When Ge₂Si₇C [No. 160] is calculated with PBEsol, the V/N is 18.5 Å³/atom. We ran r2SCAN+D3(BJ) on an atomically thin sheet of In₂Sb₄Te₉ [No. 8] (1 ML) and found that its energy of cleavage is 0.34 J m⁻². We ran HSE06 on MgSc₂Ge₂(101) surface [No. 127] (12.0 Å thick film) and found that its work function φ is 3.53 eV. When ZrTiTa₂Ge₂ [No. 63] is calculated with PET-OMat-S (machine-learned potential), the transverse elastic wave velocity in the polycrystal is 2.283 km s⁻¹ and the Debye temperature derived from elastic moduli is 290.8 K. When Sn replacing Ge (SnGe) in wurtzite-derived MgGeN₂ (substituted fraction x = 1/8) is calculated with SCAN (remark: doubtful: it includes the strain energy of another functional's geometry), the energy of substitution is 1.11 eV. We ran r2SCAN on a neutral Ga-on-Sb antisite defect (GaSb) (site 2 of 6) in ordered In₀.₁₂₅Ga₀.₈₇₅Sb [No. 25] (supercell of 32 atoms) and found that its computed energy gap between occupied and unoccupied states is 0.000 eV. When CaV₂O₆(001) surface [No. 15] (11.1 Å thick film) is calculated with r2SCAN+D3(BJ), the CBM depth below vacuum is 4.06 eV. We ran SevenNet-l3i5 (machine-learned potential) on a neutral missing Hf atom (VHf) in HfFeIr₂Co₂Ga₂ [No. 115] (pure-element reservoirs, 32-atom supercell) and found that its formation energy E_f is 3.09 eV. When Mg₂NiCu₃ [No. 166] is calculated with BLYP, the DOS within ~0.4 eV of EF is 0.382 states/eV per atom. When a thin film exposing the (010) face of Ru₃Ga₂Al (~13 Å slab cut parallel to {110} of the cubic parent structure, with Si occupying the outermost Ga sites) is calculated with PBEsol, the work function φ is 4.86 eV. When SrCaPdNiAs4 [P1] is calculated with r2SCAN, the average bond length from Ca to its 15 closest atoms is 3.321 Å. When Pt₃Cu₄(112̄0) surface [No. 160] (6.7 Å thick film) is calculated with r2SCAN, the work function φ is 4.67 eV. We ran r2SCAN+D3(BJ)-ATM on P substituting for O (site 1 of 3) in Ag2BiO3 [Pnn2] (1 in 12) and found that its energy of substitution is 2.47 eV. We ran PBEsol on Ta substituting for Ti in Zn2TiO4 [P4322] (1 in 4) and found that its total magnetization of the cell is 0.926 μ_B and its maximum site-projected spin moment is 0.261 μ_B. We ran HSE06 on Cd replacing Al (CdAl) in cubic Pt₃Al (substituted fraction x = 1/8) and found that its DOS within ~0.4 eV of EF is 0.519 states/eV per atom. We ran r2SCAN+SOC on CsKZnSn [No. 40] (remark: doubtful: it includes the strain energy of another functional's geometry) and found that its heat of formation is -0.24 eV/atom. We ran r2SCAN+SOC on MgLaAgSi₂(100) surface [No. 119] (4.2 Å thick film) and found that its surface energy is 1.16 J m⁻². We ran SOGGA on Bi replacing Mg (BiMg) in rock-salt MgSe [No. 225] (substituted fraction x = 1/16) and found that its energy of substitution is 3.48 eV. We ran TPSS on CsAu₂As [No. 63] and found that its heat of formation is -0.26 eV/atom. When double perovskite Sr₂LuBiO₆(010) surface (5.9 Å thick film) is calculated with HSE06, the CBM depth below vacuum is 3.17 eV. We ran WC on RbK3Na2Li2Te4 [Fmm2] (remark: doubtful: it includes the strain energy of another functional's geometry) and found that its heat of formation is -1.01 eV/atom. We ran r2SCAN on Ni replacing Co (NiCo) in Ti₂CoGa [No. 123] (substituted fraction x = 1/8) and found that its DOS within ~0.4 eV of EF is 0.946 states/eV per atom. In experiments on Hg2GeSe4 (I-4), the band gap is 1.17 eV (powder, UV-vis diffuse reflectance). We ran SOGGA on Hg₂GeSe₄ [No. 82] and found that its computed largest eigenvalue gap in the neighborhood of the Fermi level is 0.421 eV and its computed energy gap between occupied and unoccupied states is 0.421 eV. We ran MS-B86bl on BaIn₂Ga₂ [No. 139] and found that its computed band gap is 0.00 eV. When InNiGe(110) surface [No. 216] (6.3 Å thick film) is calculated with LDA, the DOS within ~0.2 eV of EF is 0.517 states/eV per atom. We ran HISS on MgPbSSe(112̄0) surface [No. 187] (4.0 Å thick film) and found that its ionization energy is 6.09 eV. We ran LDA on Ta replacing Hf (TaHf) (3-fold site) in Hf₄BiAsP₂ [No. 187] (substituted fraction x = 1/16) (remark: doubtful: it includes the strain energy of another functional's geometry) and found that its energy of substitution is 1.24 eV. When a neutral Co-on-Ta antisite defect (CoTa) (next to 12 Co, 2 Nb and 2 Ta) in TiTa₂NbCo₈ [No. 25] (supercell of 24 atoms) is calculated with HSE06, the DOS within ~0.4 eV of EF is 0.522 states/eV per atom, the spin polarisation near the Fermi level is 17.74 %, the total magnetization of the cell is 33.16 μ_B and the maximum site-projected spin moment is 2.168 μ_B. When an atomically thin sheet of TiS₂ [No. 12] (thickness of 2 layers) is calculated with rVV10, the DOS within ~0.2 eV of EF is 0.134 states/eV per atom. When CoPd₃(100) surface [No. 139] (5.7 Å thick film) is calculated with r2SCAN (remark: doubtful: it includes the strain energy of another functional's geometry), the surface energy is 1.64 J m⁻². When Sc₂RuIn [No. 123] is calculated with r2SCAN, the DOS within ~0.2 eV of EF is 0.313 states/eV per atom. We ran PBEsol+D3(BJ) on the (11-20) surface of KZnP [P63/mmc] (4.0 Å film) and found that its surface energy is 0.92 J m⁻².